La substituting for Sr in SrGeP2 [I-42d] (1 in 8) was studied in LDA, where its calculated widest gap in the density of states around EF equals 0.394 eV and its calculated ε(lowest unoccupied) − ε(highest occupied) equals 0.000 eV. Within HSE06, CaV2O6 [No. 12] is found to have a calculated widest gap in the density of states around EF of 4.462 eV and a calculated ε(lowest unoccupied) − ε(highest occupied) of 4.462 eV. Within HSE06, P substituting for Ga in chalcopyrite CuGaS2 [I-42d] (1 in 8) is found to have a calculated widest gap in the density of states around EF of 1.786 eV and a calculated ε(lowest unoccupied) − ε(highest occupied) of 1.786 eV. Experimentally, undoped CuGaS2 (chalcopyrite, I-42d) has a band gap of 2.4 eV (300 K). Within HSE06, a neutral Cr vacancy in inverse trirutile Cr2WO6 (36-atom cell) (remark: not the ground state) is found to have a calculated widest gap in the density of states around EF of 0.710 eV, a calculated ε(lowest unoccupied) − ε(highest occupied) of 0.438 eV, a total spin moment ms of the cell of 18 μ_B and a maximum local spin moment of 2.587 μ_B. Within HSE06, a neutral Li-on-In antisite defect in ordered LiIn0.5Ga0.5Te2 [No. 82] (40-atom cell) is found to have a calculated widest gap in the density of states around EF of 2.256 eV. A neutral Se vacancy in a sheet of Sn3S4Se2 (36-atom cell) was studied in HSE06, where its calculated widest gap in the density of states around EF equals 1.608 eV and its maximum local spin moment equals 0.059 μ_B. Within PBEsol+U, an Er dopant on a Mg site in MgAl2O4 spinel [No. 227] (1 in 8) (remark: doubtful) is found to have a calculated widest gap in the density of states around EF of 3.445 eV. A Rb dopant on a K site in K2Ag2GeS4 [No. 70] (1 in 8) was studied in HSE06, where its calculated widest gap in the density of states around EF equals 2.921 eV and its calculated ε(lowest unoccupied) − ε(highest occupied) equals 2.921 eV. A neutral Li vacancy (8-fold site) in Li4RuH6 [No. 167] (44-atom cell) was studied in HSE06 (remark: doubtful: the cell's symmetry or starting geometry may have kept it from a lower structure), where its calculated widest gap in the density of states around EF equals 2.174 eV, its calculated ε(lowest unoccupied) − ε(highest occupied) equals 0.590 eV and its maximum local spin moment equals 0.280 μ_B. A neutral Se vacancy (site 6 of 6) in ordered Ga0.875Al0.125Se0.75S0.25 [No. 156] (48-atom cell) was studied in r2SCAN+D3(BJ), where its calculated widest gap in the density of states around EF equals 1.010 eV and its calculated ε(lowest unoccupied) − ε(highest occupied) equals 1.010 eV. Ca2MgS3 [No. 164] was studied in HSE06, where its calculated widest gap in the density of states around EF equals 3.576 eV and its calculated ε(lowest unoccupied) − ε(highest occupied) equals 3.576 eV. A Mn dopant on an Al site (site 1 of 2) in SrAl4O7 [No. 15] (1 in 8) was studied in HSE06, where its calculated widest gap in the density of states around EF equals 3.378 eV, its calculated ε(lowest unoccupied) − ε(highest occupied) equals 3.378 eV, its total spin moment ms of the cell equals 4 μ_B and its maximum local spin moment equals 3.383 μ_B. Experiment gives SrAl4O7 (C2/c) an optical gap of 5.11 eV (powder, doped with 15% Dy3+, combustion synthesis, UV absorption). A neutral S-on-Se antisite (site 2 of 2) in Cd2SSe [Cm] (32-atom cell) was studied in HSE06, where its calculated widest gap in the density of states around EF equals 1.785 eV and its calculated ε(lowest unoccupied) − ε(highest occupied) equals 1.785 eV. A Si dopant on a P site (site 1 of 2) in SnPSe3 [No. 7] (1 in 8) was studied in HSE06 (remark: doubtful: this method may have relaxed the cell to another structure than the given one), where its calculated widest gap in the density of states around EF equals 2.105 eV and its calculated ε(lowest unoccupied) − ε(highest occupied) equals 0.000 eV. When undoped SnPSe3 (Pc) is measured, the band gap is 2.0 eV (77 K). A Se dopant on a S site (site 1 of 4) in Tl3Cu3Ta2S8 [No. 1] (1 in 16) was studied in r2SCAN+rVV10, where its calculated widest gap in the density of states around EF equals 1.917 eV and its calculated ε(lowest unoccupied) − ε(highest occupied) equals 1.917 eV. Within r2SCAN, a neutral O vacancy (3-fold site) in CaIn2TiO6 [No. 146] (40-atom cell) is found to have a calculated widest gap in the density of states around EF of 1.970 eV and a calculated ε(lowest unoccupied) − ε(highest occupied) of 1.970 eV. Cs2TeOF4 [Cmcm] was studied in M05, where its calculated widest gap in the density of states around EF equals 7.758 eV and its calculated ε(lowest unoccupied) − ε(highest occupied) equals 7.758 eV. Within PBEsol, a neutral Tl vacancy (6-fold site) in Cs2Tl3Br5 [C2/m] (30-atom cell) is found to have a calculated widest gap in the density of states around EF of 2.743 eV and a calculated ε(lowest unoccupied) − ε(highest occupied) of 0.000 eV. Within HSE06, a P dopant on a Se site in MgSe [No. 136] (1 in 16) is found to have a calculated widest gap in the density of states around EF of 1.782 eV, a calculated ε(lowest unoccupied) − ε(highest occupied) of 1.531 eV, a total spin moment ms of the cell of 1 μ_B and a maximum local spin moment of 0.493 μ_B. Experimentally, undoped MgSe (zinc blende, F-43m) has a band gap of 4.05 eV (300 K). Within r2SCAN, Pb2OClI [No. 12] is found to have a calculated widest gap in the density of states around EF of 2.334 eV and a calculated ε(lowest unoccupied) − ε(highest occupied) of 2.334 eV. A Rb dopant on a K site in KPbF2Br [No. 15] (1 in 6) was studied in DD-PBE0, where its calculated widest gap in the density of states around EF equals 6.383 eV and its calculated ε(lowest unoccupied) − ε(highest occupied) equals 6.383 eV. Within PBEsol, a Bi dopant on a Pb site (site 1 of 4) in Pb7Se2Te5 [No. 2] (1 in 14) is found to have a calculated widest gap in the density of states around EF of 0.391 eV and a calculated ε(lowest unoccupied) − ε(highest occupied) of 0.000 eV. Within r2SCANh, a S dopant on an O site (site 2 of 2) in Mg5VO6 [No. 12] (1 in 18) is found to have a calculated widest gap in the density of states around EF of 2.794 eV, a calculated ε(lowest unoccupied) − ε(highest occupied) of 2.794 eV, a total spin moment ms of the cell of 9 μ_B and a maximum local spin moment of 2.407 μ_B. Within r2SCAN, F substituting for O (3-fold site) in K2Li2RhO4 [C2/m] (1 in 16) is found to have a calculated widest gap in the density of states around EF of 0.592 eV and a calculated ε(lowest unoccupied) − ε(highest occupied) of 0.036 eV. Within HSE06, a Cu dopant on a Sb site in rhombohedral Sb2Te3 [No. 166] (12.5% Cu) is found to have a calculated widest gap in the density of states around EF of 0.678 eV and a calculated ε(lowest unoccupied) − ε(highest occupied) of 0.000 eV. As measured, undoped Sb2Te3 (rhombohedral tetradymite-type, R-3m) has a band gap of 0.24 eV (300 K, tunnelling spectroscopy). Ir substituting for In in chalcopyrite CuInS2 [I-42d] (1 in 10) was studied in HSE06 (remark: doubtful: the run may have ended in a false, metastable or unconverged electronic or spin state), where its calculated widest gap in the density of states around EF equals 0.499 eV and its calculated ε(lowest unoccupied) − ε(highest occupied) equals 0.499 eV. Experimentally, undoped CuInS2 (chalcopyrite, I-42d) has a band gap of 1.53 eV. A neutral Te vacancy (site 5 of 6) in Mo4SSeTe6 [Cm] (24-atom cell) was studied in GW (G₀W₀@PBEsol), where its calculated widest gap in the density of states around EF equals 0.617 eV and its calculated ε(lowest unoccupied) − ε(highest occupied) equals 0.617 eV. Within vdW-DF2, Ag substituting for Mg in MgGeP2 [I-42d] (25% Ag) is found to have a calculated widest gap in the density of states around EF of 1.189 eV and a calculated ε(lowest unoccupied) − ε(highest occupied) of 0.000 eV. In experiments on undoped MgGeP2 (sphalerite, F-43m), the band gap is 2.0 eV. A neutral N vacancy (site 7 of 8) in InGa6AlN8 [P3m1] (48-atom cell) was studied in HSE06, where its calculated widest gap in the density of states around EF equals 1.835 eV and its calculated ε(lowest unoccupied) − ε(highest occupied) equals 0.000 eV. Sr4GeSeI2 [P2/m] was studied in HSE06, where its calculated widest gap in the density of states around EF equals 0.648 eV and its calculated ε(lowest unoccupied) − ε(highest occupied) equals 0.648 eV. Within HSE06, Au substituting for Mg in MgCdS2 [P-4m2] (1 in 8) is found to have a calculated widest gap in the density of states around EF of 1.390 eV, a calculated ε(lowest unoccupied) − ε(highest occupied) of 0.900 eV, a total spin moment ms of the cell of 1 μ_B and a maximum local spin moment of 0.333 μ_B. Within BEEF-vdW, a neutral In-on-Se antisite in CdIn2SeTe3 [P1] (35-atom cell) is found to have a calculated widest gap in the density of states around EF of 0.327 eV and a calculated ε(lowest unoccupied) − ε(highest occupied) of 0.000 eV.